At the Meep, on r²SCAN with the gap of G0W0 from r²SCAN level, As6 Ca5 Sn2 (Pbam, orthorhombic) (gap: G0W0, wavelength: 248, period: 100, width: 30, height: 150) shows a wire-grid extinction ratio (ER) at λ = 248 nm of 35.0 dB and a WGP transmission T (λ = 248 nm) of 45 %.
According to r2SCAN, Ti5Si2N3 (R-3m) has a theoretical density of 4.81 g/cm^3, an E$_{hull}$ (compound itself excluded from the hull) of 50 meV per atom, a crystal binding energy relative to isolated atoms of 6.14 eV atom⁻¹ and a DOS at E$_{F}$ of 0.37 per eV per atom.
According to r2SCAN, N1 Zr4 (P-3m1, trigonal) (spin-orbit: if heavy) has a r2SCAN electron-phonon resistivity at room temperature in the lowest-resistivity direction, including any SOC correction of 64.73 uOhm cm, a r2SCAN electrical resistivity anisotropy ratio (max/min, including any SOC correction) of 1.67, a resistivity due to phonon scattering at 77 K, calculated with Ziman's formula of 13.07 uOhm cm, a phonon-limited TCR at room temperature (r2SCAN, including any SOC correction) of 0.363 % per K, an electron Drude lifetime τ$_{D}$ at room temperature from r2SCAN, with spin–orbit correction if any of 4.5 fs and a plasma frequency ω$_{p}$ (r²SCAN, with any spin-orbit correction) of 3.81 eV.
According to r²SCAN+D4, β-tantalum oxide nitride (P2$_{1}$/c, monoclinic) has an average volume per atom of 10.6 Å^3/atom. Measurements on it find a volume of 10.76 Å³/atom (diffraction).
According to phonons at Γ and the response to a field (r²SCAN), Cu1 Ga1 S1 Se1 (I2$_{1}$2$_{1}$2$_{1}$, orthorhombic) has an ε$_{s}$ (AMSET input) of 10.8 and an effective POP energy of 35 meV.
At the r2SCAN level, B2 TiTc shows an average volume per atom of 14.8 Å^3/atom. Experimentally, it has a volume of 15.04 Å³/atom (diffraction).
At the r2SCAN level, Mg1 Se1 Te1 Zn1(10-13) surface (P3m1, trigonal) (remark: perhaps lowered by a distortion) shows a surface energy of 0.54 J/m^2.
At the r2SCAN level, Ca1 Ge1 O5 Zr1 (P-1, triclinic) shows a formation enthalpy of -2.98 eV atom⁻¹.
According to r2SCAN, the (10-10) surface of Rh6Sn3B2Bi2 (P-62m) has a workfunction of 4.44 eV.
At the r²SCAN, harmonic level, Ga3 K1 (I-4m2, tetragonal) (element: K) shows a lowest zone-center optical phonon frequency from r2SCAN (imaginary modes shown as negative) of 64 cm⁻¹, an ω$_{max}$(Γ) (r2SCAN, no LO-TO splitting) of 284 cm⁻¹, a r2SCAN frequency of the softest cell-doubling mode (imaginary shown as negative) of 41 cm⁻¹, a largest-magnitude imaginary frequency in the r2SCAN phonon spectrum (shown as negative, 0 if none) of 0 cm⁻¹, a highest r2SCAN phonon frequency of 286 cm⁻¹ and an average phonon frequency (r2SCAN) of 130 cm⁻¹.
At the r²SCAN+rVV10 with the gap of HSE06, with independent particles level, anti-K2NiF4-type Ca$_{4}$Bi$_{2}$O shows an Im(ñ) of the film at 365 nm of 1.73 and a refractive index n of the film at 365 nm of 3.53.
At the HSE06 level, SrZr(BO3)2 (R-3) shows an average volume per atom of 12.3 Å^3/atom.
At the r²SCAN+rVV10 level, Te4 Ti1(110) surface (P4/mcc, tetragonal) shows a workfunction of 4.48 eV.
According to Eliashberg theory (on r²SCAN's linear response, with PBEsol's spin-orbit correction), Au1 K1 Sn1 (C2/m, monoclinic) has a r2SCAN λ⟨ω²⟩ with spin-orbit correction where applied of 43 meV² and a logarithmic average phonon frequency ω$_{log}$ in r2SCAN, including any spin-orbit correction of 7.1 meV.
At the r2SCAN level, C3 Sc4(100) surface (I-43d, cubic) shows a surface energy of 1.89 J/m^2.
According to r²SCAN+U, Co3Al2Si3O12 (Ia-3d) has a net spin moment of 0.00 μB/atom.
At the r²SCAN+rVV10 level, Cd4 S5 Zn1 (R3m, rhombohedral) shows a net spin moment of 0.00 μB/atom.
According to r²SCAN+rVV10, Mg2 Y3 Zn9 (Immm, orthorhombic) has a theoretical density of 5.88 g/cm^3, an E$_{hull}$ (compound itself excluded from the hull) of 4 meV per atom, a crystal binding energy relative to isolated atoms of 2.63 eV atom⁻¹ and a DOS at E$_{F}$ of 0.44 per eV per atom.
At the r²SCANh level, O8 Sn1 Ti3 (Cmmm, orthorhombic) shows a formation enthalpy of -2.96 eV atom⁻¹.
At the Boltzmann equation in PET-MAD, on a structure that the potential relaxed and DFT didn't level, Sb1 Si1 (C2/m, monoclinic) (temperature: 300) shows a mean lattice thermal conductivity κ$_{L}$ at room temperature (BTE, machine learning potential) of 14.32 W/m·K, a MLIP-BTE lattice thermal conductivity κ$_{L}$ in the best-conducting direction at room temperature of 30.48 W/m·K, a lowest directional lattice thermal conductivity at room temperature from the Boltzmann transport equation with a machine-learning interatomic potential of 0.68 W/m·K, a ratio of maximum to minimum directional lattice thermal conductivity at room temperature from the Boltzmann transport equation with a machine learning interatomic potential of 44.65, a κ$_{L}$,avg (300 K, isotopically pure, BTE, MLIP) of 14.64 W/m·K and a phonon ⟨Γ/ω⟩ at room temperature (MLIP, BTE) of 0.40 %.
At the anisotropic Eliashberg theory in r²SCAN level, β-brass (CuZn) (Pm-3m, cubic) shows an anisotropic Eliashberg T$_{c}$ (r2SCAN) of 0.0 K.
At the r²SCAN0 level, F7 Pt1 Y1 (P2$_{1}$, monoclinic) (remark: without LO-TO splitting) shows a highest-frequency Γ mode without LO–TO splitting of 690 cm⁻¹.
At the r²SCAN+rVV10 level, Sb2Te2S (R-3m) shows a highest principal lattice thermal conductivity (LTC) at room temperature from an r2SCAN phonon BTE calculation of 2.10 W/m·K.
According to G0W0 from r²SCAN, B20 ruthenium monosilicide has a computed minimum direct gap minus fundamental gap from G0W0, excluding exciton binding of 0.12 eV.